trigonal Cs₂LiIrBr₆ (space group P3̄m1)
functional: HSE06
calculated band-gap energy: 3.1 eV

Sc3Cu2Al (space group P4/mmm)
functional: rSCAN
density of states N(E) averaged over approximately EF ± 0.2 eV: 0.602 states/eV per atom

orthorhombic HfTa₂C₃ (space group Immm)
functional: WC
atomic volume: 11 Å3/atom

Hf4RhIn (space group P4/mmm), -2.4% biaxial strain in the (001) plane
functional: PET-OMAD-S (machine-learned potential)
frequency of the lowest Γ-point optical mode (negative values denote imaginary frequencies): 53.22 1/cm

tetragonal Sr₂AlNbO₆ (space group I4/m)
functional: PBEsol
Hill shear modulus: 91.20 GPa
polycrystalline Young's modulus (Hill): 233.8 GPa
C11: 322.3 GPa
C12: 83.48 GPa
C13: 121.2 GPa

Lu2CuAu (space group Fm-3m)
functional: r2SCAN
atomic volume: 20 Å3/atom

TiRhCuGa (space group F-43m), +2.4% biaxial strain in the (111) plane
functional: LDA
density of states N(E) averaged over approximately EF ± 0.2 eV: 0.808 states/eV per atom
average Fermi velocity: 2.760 10⁵ m/s
E(ε) − E(0): 14.22 meV per atom
average in-plane stress (tensile positive): 7.240 GPa

KAgN2S6 (space group R3m)
functional: r2SCAN
density of states N(E) averaged over approximately EF ± 0.4 eV: 0.352 states/eV per atom
highest phonon frequency at q = 0 for the cell used in the calculation: 854.9 1/cm

monoclinic HfTiSe₂Te₂ (space group Pm), +0.5% biaxial strain in the (100) plane
functional: OFR2
density of states N(E) averaged over approximately EF ± 0.2 eV: 0.300 states/eV per atom

PtAuGa (space group P63/mmc), on the lattice of PtNiGa
functional: HSE06
calculated band-gap energy: 0.0 eV

SrZn2Al2 (space group Fmmm)
functional: MS-B86bl
calculated band-gap energy: 0.0 eV

rhombohedral CoPtF₆ (space group R3̄)
functional: r2SCAN
atomic volume: 12 Å3/atom
experiment: volume = 12.46 Å³/atom (diffraction)

trigonal NbV₃W₂ (space group P3m1)
functional: AM05
density of states N(E) averaged over approximately EF ± 0.4 eV: 1.145 states/eV per atom

tetragonal Ba₂InO₃Br (space group P4/nmm), +2% biaxial strain in the (001) plane, other dimensions held
functional: PBEsol+D3(BJ)
E(ε) − E(0): 9.543 meV per atom
average in-plane stress (tensile positive): 3.714 GPa

rhombohedral Ba₂CuZn (space group R3m), at 3 GPa
functional: r2SCAN
lattice constant a: 4.406 Å
c-axis lattice parameter: 22.79 Å
mass density: 5.246 g/cm³
mean nearest-neighbour (NN) spacing: 2.910 Å
shortest Zn–X distance (X in the first shell): 2.544 Å
longest Zn–neighbour distance in the first coordination sphere: 2.544 Å

orthorhombic TiNbGaAl (space group Pmmm)
functional: PBEsol
formation energy from the elements: -0.4 eV/atom